Computed values

Hg4SSeTe2 (space group I-42m)
functional: r2SCAN
V/N: 31.5 Å³ per atom

Cu2GeSTe2 (space group Imm2), ε_[001] = +3%, uniaxial
functional: PET-OMat-S (machine-learned potential)
V/N: 24.6 Å³ per atom

MoCo2B2 (space group I4/mmm)
functional: GAM
V/N: 9.0 Å³ per atom

PbCdSn2Te4 (space group Pmmm)
functional: r2SCAN
V/N: 31.8 Å³ per atom

Sn4Ge2Si3C3 (space group P1)
functional: PBEsol
remark: doubtful: it relaxed to a cell whose proportions differ from the given one's by over 8%
V/N: 19.5 Å³ per atom

GaAsS4 (space group I-4), under an applied pressure of 3 GPa
functional: vdW-DF3-opt2
V/N: 20.9 Å³ per atom

CoNi2Mn (space group R-3m)
functional: HSE06
V/N: 12.4 Å³ per atom

SiC (space group Imm2)
functional: HSE06
V/N: 10.8 Å³ per atom
measured: SiC (R3m): volume = 10.33 Å³/atom (diffraction)

ZrGaSi (space group P-6m2)
functional: PBEsol
V/N: 16.7 Å³ per atom

LaYIr2B2N2 (space group P4mm)
functional: LDA
V/N: 13.2 Å³ per atom

Ag2Sn (space group Cmcm)
functional: HSE06
V/N: 20.4 Å³ per atom

Pt3Pd3Ag3InGa2 (space group Cmm2)
functional: PET-MAD-S 1.6 (machine-learned potential)
V/N: 15.9 Å³ per atom

Al5PAs2Sb2 (space group Imm2)
functional: PET-OMat-S (machine-learned potential)
V/N: 25.5 Å³ per atom

NaYIn2Cl6 (space group R3)
functional: r2SCAN+SOC
V/N: 29.6 Å³ per atom

MgY2F8 (space group C2/m)
functional: r2SCAN+D3(BJ)
V/N: 12.8 Å³ per atom

Pt3Ni2Au (space group P4/mmm)
functional: PBEsol
V/N: 13.9 Å³ per atom

BeZnS2 (space group P-4m2)
functional: PET-MAD-S 1.6 (machine-learned potential)
V/N: 16.9 Å³ per atom

RbTlSiSe3 (space group P1)
functional: r2SCAN+rVV10
V/N: 30.5 Å³ per atom

wolframite-type GaTaO4, (001) plane strained biaxially by +1.2%
functional: HSE06
V/N: 10.7 Å³ per atom

moncheite (PtTe2), ε_[11-20] = -1%, uniaxial
functional: r2SCAN+SOC
V/N: 26.3 Å³ per atom
measured: unstrained PtTe2 (P-3m1): volume = 24.43 Å³/atom (diffraction)

AlSiS (space group C2/m)
functional: r2SCAN+rVV10
V/N: 21.4 Å³ per atom

Cu7P (space group Fm-3m)
functional: BLYP
V/N: 13.0 Å³ per atom

V2PtC (space group R3m)
functional: r2SCAN
V/N: 11.7 Å³ per atom

Ca2Cu2In (space group Immm)
functional: PET-OMat-S (machine-learned potential)
V/N: 22.7 Å³ per atom

Cu2SnBr6 (space group R-3), under an applied pressure of 8 GPa
functional: LDA
V/N: 20.4 Å³ per atom

Mg2HgBe2S5 (space group I-4m2), at 1.5 GPa
functional: MS-PBEl
V/N: 19.5 Å³ per atom

YAl2Ge2 (space group P-3m1)
functional: r2SCAN
V/N: 20.7 Å³ per atom
measured: volume = 20.52 Å³/atom (diffraction)

LaNiAuGa (space group R3m)
functional: r2SCAN
V/N: 20.5 Å³ per atom

zircon (ZrSiO4), (110) plane strained biaxially by +3%
functional: vdW-DF-C09
V/N: 11.2 Å³ per atom
measured: unstrained ZrSiO4 (I41/amd): volume = 10.93 Å³/atom (diffraction)

Si (space group C2/m), ε_[100] = +1%, uniaxial
functional: PBEsol
V/N: 20.9 Å³ per atom
measured: unstrained Si (Fd-3m): volume = 20.02 Å³/atom (diffraction)

Pb4SnSTe4 (space group R3m)
functional: PET-OMAD-S (machine-learned potential)
V/N: 31.3 Å³ per atom

Au3Sb (space group I4/mmm)
functional: HSE06
V/N: 19.4 Å³ per atom